Simulation summary

Task: estimate the r²SCAN+rVV10 result for Ge4SeS3 [P-1, no. 2].
Answer: highest mode slope -0.9 cm-1/GPa, highest mode Gruneisen parameter -0.07, least Gruneisen parameter of modes from 50 cm-1 -0.4 and bulk modulus 26 GPa

Task: estimate the r²SCAN result for Ba2Ir3O8 [C2/m, no. 12].
Answer: highest mode slope 4.0 cm-1/GPa, highest mode Gruneisen parameter 0.69, least Gruneisen parameter of modes from 50 cm-1 -0.3 and bulk modulus 111 GPa

Task: estimate the r²SCAN result for Li6TeO6 [R-3, no. 148].
Answer: highest mode slope 4.9 cm-1/GPa, highest mode Gruneisen parameter 0.35 and bulk modulus 51 GPa

Q: What does r²SCAN+rVV10 give for Te4O9 [R-3, no. 148]?
A: The highest mode slope is 5.4 cm-1/GPa, the highest mode Gruneisen parameter is 0.30, the least Gruneisen parameter of modes from 50 cm-1 is 0.09 and the bulk modulus is 44 GPa.

Q: What does r²SCAN give for YNiGe3 [Cmmm, no. 65]?
A: The highest mode slope is 4.8 cm-1/GPa, the highest mode Gruneisen parameter is 1.64, the least Gruneisen parameter of modes from 50 cm-1 is 0.9 and the bulk modulus is 105 GPa.

Task: estimate the r²SCAN result for CsCl-type MnRh.
Answer: highest mode slope 2.4 cm-1/GPa, highest mode Gruneisen parameter 1.89, least Gruneisen parameter of modes from 50 cm-1 1.89 and bulk modulus 174 GPa

As measured, SnS (Pnma) has a bulk modulus of 36.6 GPa (synchrotron powder XRD under pressure).
Q: What does r²SCAN+rVV10 give for alpha-SnS [Pnma, no. 62]?
A: The highest mode slope is 0.5 cm-1/GPa, the highest mode Gruneisen parameter is 0.05, the least Gruneisen parameter of modes from 50 cm-1 is -0.84 and the bulk modulus is 31 GPa.

Experimentally, GdNbO4 (C2/c) has a bulk modulus of 164 GPa (powder, high-pressure X-ray diffraction).
Task: estimate the r²SCAN result for M-GdNbO4.
Answer: highest mode slope 2.6 cm-1/GPa, highest mode Gruneisen parameter 0.45, least Gruneisen parameter of modes from 50 cm-1 0.06 and bulk modulus 140 GPa